Calculated properties

In2SnSi3O11 [P1] by r²SCAN+D3(BJ) (remark: doubtful) → directional harmonic mean hole mass ⟨1/mh*⟩⁻¹ 5.191 mₑ
Mo4InAlC2 [P-6m2] by MS2 (remark: doubtful: it includes the strain energy of another functional's geometry) → formation energy per atom -0.05 eV per atom
C28H24N2O4S4 [P-1], under an applied pressure of 3 GPa by r²SCAN+rVV10 → volume 8.7 Å3/atom [lab value: C28H24N2O4S4 (P-1) at ambient pressure: volume = 10.78 Å³/atom (296 K, diffraction)]
baddeleyite-type TaNO, +0.75% shear, axes [001] and [010] by r²SCAN+rVV10 → computed minimum direct energy gap 2.550 eV [lab value: unstrained TaNO (P21/c): smallest direct gap = 2.67 eV (powder, optical)]
4H-GeC by PBEsol → directional harmonic mean hole mass ⟨1/mh*⟩⁻¹ 0.457 mₑ
Au8In [I4/mmm], -1.5% uniaxial strain along [110] by PET-OMat-S (machine-learned potential) → volume 18.3 Å3/atom
C6H8N10O10 [P-1], under biaxial strain of +0.5% in the (001) plane by DD-PBE0 → computed minimum direct energy gap 5.115 eV
BaPdP2 [Cmcm] by r2SCAN → density ρ 5.970 g/cm^3, average nearest-neighbor distance 2.643 Å, lattice constant a 4.651 Å, unit-cell parameter b 16.82 Å, lattice constant c 4.349 Å, average P-site bond length (first coordination sphere) 2.491 Å